At the PBEsol level, ZrSn2 (space group Cmcm) (remark: without LO-TO splitting) shows a highest Γ-point phonon frequency of 198 cm⁻¹.
According to PBEsol, Ba2O2Te (space group No. 12) (remark: without LO-TO splitting) has a highest Γ-point phonon frequency of 869 cm⁻¹.
At the PBEsol level, V6AlZn (space group No. 200) (remark: without LO-TO splitting) shows a highest Γ-point phonon frequency of 367 cm⁻¹.
According to PBEsol, wurtzite lithium fluoride (space group No. 186) (remark: without LO-TO splitting) has a highest Γ-point phonon frequency of 530 cm⁻¹. Experimentally, LiF (Fm-3m) has a highest zone-centre phonon of 305.2 cm⁻¹.
At the PET-OMAD-S (machine-learned potential) level, SrCaAuZn (space group No. 38) (remark: without LO-TO splitting) shows a highest Γ-point phonon frequency of 164 cm⁻¹.
According to SOGGA, γ′-trinickel aluminide (under biaxial strain of +3.6% in the (110) plane, other dimensions fixed) (remark: without LO-TO splitting) has a highest Γ-point phonon frequency of 325 cm⁻¹.
According to r2SCAN, Mg2HfO4 (space group Imma) (remark: without LO-TO splitting) has a highest Γ-point phonon frequency of 686 cm⁻¹.
At the PBEsol level, Cs2PbBrI3 (space group No. 71) (under biaxial strain of -0.8% in the (001) plane) (remark: without LO-TO splitting) shows a highest Γ-point phonon frequency of 118 cm⁻¹.
According to PBEsol, SrBi2ZrO6 (space group No. 146) (under 4 GPa) (remark: without LO-TO splitting) has a highest Γ-point phonon frequency of 623 cm⁻¹.
According to GFN1-xTB (tight binding), molybdenum trisulfide (space group No. 74) (under biaxial strain of -2% in the (001) plane) (remark: without LO-TO splitting) has a highest Γ-point phonon frequency of 429 cm⁻¹.
According to r2SCAN, CdAg2TiS4 (space group No. 82) (remark: without LO-TO splitting) has a highest Γ-point phonon frequency of 401 cm⁻¹.
According to r2SCAN, Au2Cu (space group No. 71) (using the Au2Ag cell parameters) (remark: without LO-TO splitting) has a highest Γ-point phonon frequency of 109 cm⁻¹.
At the PBEsol level, BaMg4La (space group No. 216) (remark: without LO-TO splitting) shows a highest Γ-point phonon frequency of 264 cm⁻¹.
According to HSE06, BiMoN3 (space group No. 26) (remark: without LO-TO splitting) has a highest Γ-point phonon frequency of 962 cm⁻¹.
According to HISS, ZrNi2Si2 (space group No. 139) (remark: without LO-TO splitting) has a highest Γ-point phonon frequency of 491 cm⁻¹.
According to HSE06, Sr2CdAsSb (space group No. 36) (under biaxial strain of +1% in the (010) plane) (remark: without LO-TO splitting) has a highest Γ-point phonon frequency of 163 cm⁻¹.